Simulation summary

When magnesium titanium trioxide (No. 99) is calculated with GGA-PBEsol, the volume is 12.2 Å³/atom. Experiment gives MgTiO3 (R-3) a volume of 10.26 Å³/atom (diffraction).

When SrFe2PbO6 (No. 123) is calculated with LDA, the formation energy is -1.93 eV per atom.

When barium iron tantalate (No. 123) is calculated with GGA-PBE, the near-Fermi-level density of states (DOS, window half-width ≈ 0.2 eV) is 0.259 states/eV per atom, the spin polarization around the Fermi energy is -45.07 % and the largest atomic spin magnetic moment is 3.204 μB.

We ran GGA-PBEsol on Sc2GaN3 (No. 139) ([001] axis strained uniaxially by -2.4%) and found that its computed band-gap energy is 0.29 eV.

We ran r²SCAN on Nb3WO8 (No. 10) (-2% equibiaxial strain in (001)) and found that its volume is 11.4 Å³/atom.

When a sheet of SnBiSbTe4 is calculated with HSE06@PBE, the computed minimum vertical band gap is 1.022 eV.

We ran GGA-PBE on rhodium ditelluride (No. 58) ([010] axis strained uniaxially by +0.5%) and found that its volume is 25.2 Å³/atom. As measured, unstrained RhTe2 (Pa-3) has a volume of 22.27 Å³/atom (diffraction).

When WMoO4 (No. 65) is calculated with LDA, the N(E_F) is 0.295 states/eV per atom.

When Cu2PbGeS4 (I-4) (+2.4% biaxial strain in the (001) plane) is calculated with LAK, the computed band-gap energy is 1.03 eV. As measured, unstrained Cu2PbGeS4 (trigonal) has a band gap of 1.55 eV.

We ran TASK on In2GaYN4 (No. 6) ([001] axis strained uniaxially by -1%) and found that its computed minimum vertical band gap is 1.647 eV.

When Ni5AuSn2 (No. 38) ([010] axis strained uniaxially by -4.5%) is calculated with GGA-PBEsol, the near-Fermi-level density of states (DOS, window half-width ≈ 0.2 eV) is 0.537 states/eV per atom, the total energy per atom referenced to zero strain is 16.75 meV/atom and the uniaxial stress (tension positive) is -9.896 GPa.

We ran LDA on HfTiSi4 (No. 12) and found that its volume is 14.7 Å³/atom.

We ran r²SCAN on LaYAl2O6 (I-42m) and found that its computed minimum vertical band gap is 4.220 eV.

We ran GGA-PBE on Ni2InSb (No. 31) and found that its volume is 17.2 Å³/atom.

When BaSr3Si4N8 (No. 8) (-1.5% equibiaxial strain in (001)) is calculated with CHGNet 0.3.0 (machine-learned potential), the total energy per atom referenced to zero strain is 3.347 meV/atom and the mean biaxial stress (tension positive) is -2.553 GPa.

When TaW (No. 10) ([100] axis strained uniaxially by +0.5%) is calculated with r²SCAN, the near-Fermi-level density of states (DOS, window half-width ≈ 0.2 eV) is 0.730 states/eV per atom, the total energy per atom referenced to zero strain is 0.243 meV/atom and the uniaxial stress (tension positive) is 0.918 GPa.